First-principles data

* ZrTeS4 in Pmn21, Br_S center (site 1 of 4), 1 in 16: r²SCAN+D3(BJ) calculated maximum gap around the Fermi energy 1.165 eV, calculated HOMO-LUMO energy gap ΔEHL 0.000 eV
* Cd4ZnSe2Te3 in C2: HISS calculated maximum gap around the Fermi energy 1.731 eV, calculated HOMO-LUMO energy gap ΔEHL 1.731 eV
* MgHg3Zn2S6 in Cm: HSE calculated maximum gap around the Fermi energy 1.704 eV, calculated HOMO-LUMO energy gap ΔEHL 1.704 eV
* LiCd2GaS4 in I-42m, Vac_Ga[0] center, 32-atom cell: r²SCAN calculated maximum gap around the Fermi energy 1.808 eV, calculated HOMO-LUMO energy gap ΔEHL 0.293 eV
* Sn4PtS10 in P-3m1: HSE06+D3(BJ) calculated maximum gap around the Fermi energy 1.598 eV, calculated HOMO-LUMO energy gap ΔEHL 1.598 eV
* Li5AlS4 in P21/m, Ge substituting for Al, 1 in 4: PBEsol+D3(BJ) calculated maximum gap around the Fermi energy 1.723 eV, calculated HOMO-LUMO energy gap ΔEHL 0.099 eV
* YVO4 in Cmcm, Hf substituting for Y, 1 in 6: HSEsol calculated maximum gap around the Fermi energy 4.048 eV, calculated HOMO-LUMO energy gap ΔEHL 0.166 eV, total magnetization of the cell 1 Bohr magnetons, largest on-site spin moment 0.376 Bohr magnetons [observed: undoped YVO4 (zircon, I41/amd): band gap = 3.8 eV (single crystal, optical absorption and reflectance)]
* CsH2SI in P21/m, Te_I center, 1 in 6: r²SCAN calculated maximum gap around the Fermi energy 2.591 eV, calculated HOMO-LUMO energy gap ΔEHL 0.568 eV
* Ga3BP4 in P-4m2, Cd_Ga center (site 2 of 2), 1 in 12: r²SCAN calculated maximum gap around the Fermi energy 0.553 eV, calculated HOMO-LUMO energy gap ΔEHL 0.000 eV
* Hf2Sn2S5Se3 in Pm, Cl_S center (site 2 of 5), 1 in 10: GGA-PBEsol calculated maximum gap around the Fermi energy 0.633 eV, calculated HOMO-LUMO energy gap ΔEHL 0.000 eV
* Ba2Sc2O5 in P4/mmm, Sr_Ba center (8-fold site), 1 in 8: HSE calculated maximum gap around the Fermi energy 3.104 eV, calculated HOMO-LUMO energy gap ΔEHL 3.104 eV
* HfCrFeAl in F-43m, Al_Hf[0] center, 32-atom cell: HSE (remark: doubtful) calculated maximum gap around the Fermi energy 0.702 eV, calculated HOMO-LUMO energy gap ΔEHL 0.000 eV, total magnetization of the cell 23 Bohr magnetons, largest on-site spin moment 3.690 Bohr magnetons
* YLu2ScO6 in R3, Vac_Lu[0] center (site 1 of 2), 30-atom cell: HSE calculated maximum gap around the Fermi energy 4.113 eV, calculated HOMO-LUMO energy gap ΔEHL 0.737 eV, total magnetization of the cell 3 Bohr magnetons, largest on-site spin moment 0.909 Bohr magnetons
* silica in C2/c, Ir_Si center (site 2 of 2), 1 in 18: DD-RSH-CAM calculated maximum gap around the Fermi energy 5.807 eV, calculated HOMO-LUMO energy gap ΔEHL 5.807 eV, total magnetization of the cell 1 Bohr magnetons, largest on-site spin moment 0.475 Bohr magnetons [observed: undoped SiO2 (quartz, P3121): band gap = 9.0 eV (approximate)]
* ScAuO3 in Cmmm, Vac_Sc[0] center, 30-atom cell: DD-r²SCANH (remark: doubtful) calculated maximum gap around the Fermi energy 0.986 eV
* PrTlMo2O8 in P4/nnc, W_Mo center, 1 in 4: TASK calculated maximum gap around the Fermi energy 2.400 eV
* GeSi4C5 in C2, Al substituting for Ge, 1 in 4: HSE calculated maximum gap around the Fermi energy 1.267 eV, calculated HOMO-LUMO energy gap ΔEHL 0.000 eV
* silver thiophosphate in Pmn21, C_P center, 1 in 4: HSE calculated maximum gap around the Fermi energy 2.095 eV, calculated HOMO-LUMO energy gap ΔEHL 0.000 eV [observed: undoped Ag3PS4 (Pmn21): band gap = 2.43 eV (powder, diffuse reflectance)]
* La2WO6 in P21/c, Cl_O center (site 2 of 3), 8.33% Cl: GW (G₀W₀@HSE06) calculated maximum gap around the Fermi energy 3.072 eV, calculated HOMO-LUMO energy gap ΔEHL 2.450 eV
* c-zirconium(IV) nitride in I-43d, K_Zr center, 1 in 12: GGA-PBEsol calculated maximum gap around the Fermi energy 0.970 eV, calculated HOMO-LUMO energy gap ΔEHL 0.000 eV [observed: undoped Zr3N4 (cubic Th3P4 type, I-43d): band gap = 1.6 eV (direct; spectroscopy combined with theory, soft X-ray spectroscopy)]
* MgAgGaSe3 in Cm, I_Se center (next to 1 Ag, 2 Ga and 1 Mg), 8.33% I: HSE calculated maximum gap around the Fermi energy 1.004 eV, calculated HOMO-LUMO energy gap ΔEHL 0.000 eV
* CdZn7O8 in P3m1, neutral Zn vacancy (site 3 of 7), 48-atom cell: DFT-LDA (remark: doubtful: the moment doesn't fit the electron count, so bands are partly filled on this k-mesh) calculated maximum gap around the Fermi energy 0.239 eV, calculated HOMO-LUMO energy gap ΔEHL 0.000 eV
* AgSeF5 in Cc: WC calculated maximum gap around the Fermi energy 2.956 eV, calculated HOMO-LUMO energy gap ΔEHL 2.956 eV
* ZrTiSnS6 in P3m1, Ta_Ti center, 1 in 4: TASK (remark: doubtful) calculated maximum gap around the Fermi energy 0.768 eV